DFT results

* Fe₇ZrHf (space group Cm): SCAN+rVV10 total magnetic moment per atom 1.7 μB/atom
* SnIn₂NiO₆ (space group R3): DFT (r2SCAN) total magnetic moment per atom 0.2 μB/atom
* VNiO₄ (space group P2/c), at p = 4.5 GPa: DFT (PBEsol) total magnetic moment per atom 0.1 μB/atom
* FeRbO₆I (space group P312), at p = 10 GPa: hybrid DFT (HSE06) total magnetic moment per atom 0.2 μB/atom
* GaAlV₆ (space group P4̄m2): MS-PBEl total magnetic moment per atom 0.4 μB/atom
* NiPt₄Fe₄ (space group I4/mmm): hybrid DFT (HSE06) total magnetic moment per atom 1.7 μB/atom
* CrGaB2O6 (space group R-3), +2.25% uniaxial strain along [0001], other dimensions held: AK13 total magnetic moment per atom 0.3 μB/atom
* NiBa₂P₂ (space group I4/mmm): optB88-vdW total magnetic moment per atom 0.2 μB/atom
* Rh3Co4Ni (space group Pm): DFT (r2SCAN) total magnetic moment per atom 1.4 μB/atom
* Dy₂Si₂O₇ (dysprosium pyrosilicate) (space group C2/m): hybrid DFT (HSE06) total magnetic moment per atom 0.9 μB/atom
* L12 Pt₃Co, ferromagnetic alignment: DFT (LDA) total magnetic moment per atom 0.7 μB/atom [expt.: Co0.25Pt0.75 (Pm-3m): saturation moment per atom 0.61 μB]
* Co₂ZrEr (space group Fm3̄m): HISS total magnetic moment per atom 1.1 μB/atom
* In₃Sc₂Ce (space group P4/mmm), in the CeY₂In₃ lattice: DFT (LDA) total magnetic moment per atom 0.1 μB/atom
* NbMo2Se4Te2 (space group P-6m2), +1.6% uniaxial strain along [11-20], other dimensions held: r²SCAN+D3(BJ) total magnetic moment per atom 0.1 μB/atom
* SnCo₂Ni₅ (space group I4/mmm): WC total magnetic moment per atom 0.7 μB/atom
* TiCl₃ (titanous chloride), free-standing 2D crystal, uniaxially strained by +4% along a shortest lattice vector: DFT (r2SCAN) total magnetic moment per atom 0.2 μB/atom